Simulation summary

Task: estimate the PBEsol result for monoclinic HgBi2Se2Br4 (space group P21/c, monoclinic).
Answer: E_f -0.52 eV/atom

Q: What does r2SCAN give for rhombohedral Ca2H (space group R-3m, rhombohedral) (NSP calculation)?
A: The E_f is -0.14 eV/atom.

Q: What does r2SCAN give for hexagonal SrNaP (space group P-62m, hexagonal)?
A: The E_f is -0.99 eV/atom.

Task: estimate the r²SCAN+D4 result for RhGa3 (space group Cmcm).
Answer: E_f -0.32 eV/atom
In the lab, RhGa3 (P42/mnm) shows a formation enthalpy of -179 kJ/mol (by direct synthesis calorimetry).